1. ordered PdGe0.5Si0.5 (P21), ε_biax = -1.2% in the (001) plane: GGA-PBEsol volume 14.9 Å³/atom
2. La10Ge3Si3 (P-62m): MACE-MPA-0 (machine-learned potential) volume 29.3 Å³/atom
3. W2MoN3 (P-62c), ε_biax = +1% in the (11-20) plane: PET-MAD-S 1.6 (machine-learned potential) volume 10.2 Å³/atom
4. GaPbAg4La2 (R-3m): PET-MAD-S 1.6 (machine-learned potential) volume 23.1 Å³/atom
5. Zr2NCl (P-6m2): PET-OMat-S (machine-learned potential) volume 15.3 Å³/atom
6. CoAg (P-6m2): PET-OMat-S (machine-learned potential) volume 14.6 Å³/atom
7. SnGa4O8 (C2/m), ε_biax = +3% in the (100) plane: GFN1-xTB (tight binding) volume 11.9 Å³/atom
8. Si7C (P3m1), -1.6% [11-20] uniaxial strain: PET-MAD-S 1.6 (machine-learned potential) volume 17.4 Å³/atom
9. hexagonal SnFe3, ε_biax = +1% in the (0001) plane: GGA-PBE volume 14.1 Å³/atom; vs lab value: unstrained SnFe3 (P63/mmc): volume = 13.98 Å³/atom (diffraction)
10. V2YLaO6 (P4/mmm): GGA-PBE (remark: not the ground state) volume 11.5 Å³/atom
11. Nb2CN (Pmmm), +0.75% [010] uniaxial strain: GGA-PBE volume 11.1 Å³/atom
12. layered hexagonal AlN, ε_biax = -0.75% in the (10-10) plane: GGA-PBE volume 9.9 Å³/atom; vs lab value: unstrained AlN (P63mc): volume = 10.43 Å³/atom (diffraction)
13. VCoSe4 (Cmmm), at p = 5 GPa: LDA volume 17.4 Å³/atom
14. PbSiC2 (P63mc): GGA-PBE volume 14.5 Å³/atom
15. ZrCoBi (F-43m), -1% uniaxial strain along [001]: MACE-MPA-0 (machine-learned potential) volume 19.9 Å³/atom
16. Al3Cu4Ru3 (Pm), at p = 2.5 GPa: PET-OMAD-S (machine-learned potential) volume 12.5 Å³/atom
17. Ti2W2Si3Ge (Pm): PET-OMat-S (machine-learned potential) volume 15.3 Å³/atom
18. SnZrHfGeO8 (Pm), -1.5% [001] uniaxial strain: GGA-PBEsol volume 11.6 Å³/atom
19. VTaTi2Ge2Si6 (C2), -2% [010] uniaxial strain: PET-OMat-S (machine-learned potential) volume 14.2 Å³/atom
20. ordered Sn0.375Ge0.625 (P-43m): GGA-PBEsol volume 27.1 Å³/atom
21. Ruddlesden-Popper TiSr2O4, +2% [100] uniaxial strain: rigid-ion Morse (force field) volume 14.0 Å³/atom; vs lab value: unstrained TiSr2O4 (I4/mmm): volume = 13.58 Å³/atom (diffraction)
22. GaInY2O6 (P-6m2), at p = 8 GPa: PET-OMAD-S+D3(BJ) (machine-learned potential) volume 12.4 Å³/atom
23. AlCu (Pmmn), +1.2% biaxial strain in the (010) plane: EAM (force field) (remark: doubtful: it relaxed to a cell whose proportions differ from the given one's by over 8%) volume 14.6 Å³/atom; vs lab value: unstrained AlCu (C2/m): volume = 14.03 Å³/atom (diffraction)
24. RbF (F-43m): GGA-PBE volume 31.1 Å³/atom; vs lab value: RbF (Fm-3m): volume = 22.43 Å³/atom (diffraction)